{"compound": "Ti3C2Sn MAX phase", "space_group": "P63/mmc, No. 194", "method": "PBEsol", "volume [Å³ per atom]": 13.0}
{"compound": "lutetium tantalate (LuTaO4)", "space_group": "P-4m2, No. 115", "method": "PBEsol", "volume [Å³ per atom]": 10.8, "experiment": "LuTaO4 (P2/c): volume = 11.92 Å³/atom (diffraction)"}
{"compound": "Hg3Te2S", "space_group": "P-3m1", "method": "LAK", "remark": "doubtful", "density of states within about 0.2 eV of the Fermi level [states/eV per atom]": 0.436}
{"compound": "MgCu2O4", "space_group": "I41/a", "method": "WC", "hole mass (harmonic mean over directions) [m_e]": 2.806}
{"compound": "Nb4SiCN2", "space_group": "C2/m, No. 12", "system": "+1.5% (001) biaxial strain", "method": "SevenNet-0 (machine-learned potential)", "energy relative to the unstrained cell [meV/atom]": 5.038, "mean in-plane stress, positive in tension [GPa]": 4.055}
{"compound": "Mg8SnSiGe2", "space_group": "I4/mmm, No. 139", "method": "LDA", "bulk modulus [GPa]": 54}
{"compound": "cadmium beryllium fluoride CdBeF4", "space_group": "Cmmm, No. 65", "method": "mBJ", "calculated smallest direct gap [eV]": 7.618}
{"compound": "tungsten molybdenum silicide W3MoSi8", "space_group": "C2/m, No. 12", "system": "uniaxially strained by +1.5% along [010]", "method": "PBEsol", "volume [Å³ per atom]": 13.5}
{"compound": "Li-Ga compound LiGa3", "space_group": "Pm-3m, No. 221", "system": "constrained to the LiAl3 lattice", "method": "LDA (VWN)", "density of states within about 0.2 eV of the Fermi level [states/eV per atom]": 0.351}
{"compound": "Ga2Se2Te", "space_group": "R-3m", "method": "PBE+D3", "density of states within about 0.2 eV of the Fermi level [states/eV per atom]": 0.292}
{"compound": "zinc-blende beryllium selenide", "system": "uniaxially strained by -1% along [110]", "method": "PBEsol", "lowest optical phonon at the zone centre (negative if imaginary) [cm⁻¹]": 509.6, "mean electronic relative permittivity": 6.129, "long-wavelength refractive index (mean over directions)": 2.476, "experiment": "unstrained BeSe (F-43m): electronic permittivity = 6.1"}
{"compound": "orthorhombic germanium selenide", "system": "ε = -4.5% along [001], all other strain components zero", "method": "rev-vdW-DF2", "calculated band gap [eV]": 0.21, "experiment": "unstrained GeSe (Pnma): band gap = 1.0 eV (single crystal, optical absorption)"}
{"compound": "NbS2", "space_group": "P63/mmc", "method": "r2SCAN+rVV10", "density of states within about 0.2 eV of the Fermi level [states/eV per atom]": 0.856}
{"compound": "zinc niobium selenide ZnNb2Se6", "space_group": "P42/mnm, No. 136", "system": "under an applied pressure of 8 GPa", "method": "SCAN", "density of states within about 0.4 eV of the Fermi level [states/eV per atom]": 0.412}
{"compound": "hafnium zirconium titanium nitride Hf2ZrTiN4", "space_group": "P2/m, No. 10", "system": "+2% (001) biaxial strain", "method": "PBE", "lattice constant a [Å]": 5.439, "lattice constant b [Å]": 3.249, "lattice constant c [Å]": 5.613, "density [g/cm³]": 9.851, "mean distance to the nearest neighbour [Å]": 2.253, "shortest distance from N to its first shell of neighbours [Å]": 2.239}
{"compound": "CrTaO4", "space_group": "I41md", "system": "+1% biaxial strain in the (001) plane", "method": "PBE", "largest spin moment on one atom [μB]": 2.984}
{"compound": "Ga2AlP2Sb", "space_group": "P3m1, No. 156", "method": "MACE-MPA-0 (machine-learned potential)", "formation energy [eV per atom]": -0.35}
{"compound": "Ag-Cu-Sn compound AgCu2Sn", "space_group": "Amm2, No. 38", "system": "-0.75% (100) biaxial strain", "method": "PBEsol", "density of states within about 0.2 eV of the Fermi level [states/eV per atom]": 0.261, "energy relative to the unstrained cell [meV/atom]": 1.020}
{"compound": "manganese germanide Mn3Ge", "space_group": "Pm-3m, No. 221", "method": "AM05", "remark": "doubtful: it includes the strain energy of another functional's geometry", "energy relative to the P63/mmc structure [meV/atom]": 30.07}
{"compound": "Ge2SiC", "space_group": "Cm", "system": "+4.5% uniaxial strain along [001]", "method": "vdW-DF-cx", "calculated band gap [eV]": 0.00}
{"compound": "calcium cadmium zinc oxide CaCdZn4O6", "space_group": "Cm, No. 8", "method": "HSE06", "calculated smallest direct gap [eV]": 2.380}
{"compound": "gallium aluminum nitride GaAlN2", "space_group": "P3m1, No. 156", "method": "PBE", "bulk modulus [GPa]": 183}
{"compound": "rhombohedral PbZrO3", "space_group": "R3m", "method": "r2SCAN", "volume [Å³ per atom]": 14.7, "experiment": "PbZrO3 (Pbam): volume = 14.27 Å³/atom (100 K, diffraction)"}
{"compound": "Li2Be2CS", "space_group": "P4mm, No. 99", "method": "PBE", "lowest optical phonon at the zone centre (negative if imaginary) [cm⁻¹]": 168.4, "mean electronic relative permittivity": 6.991}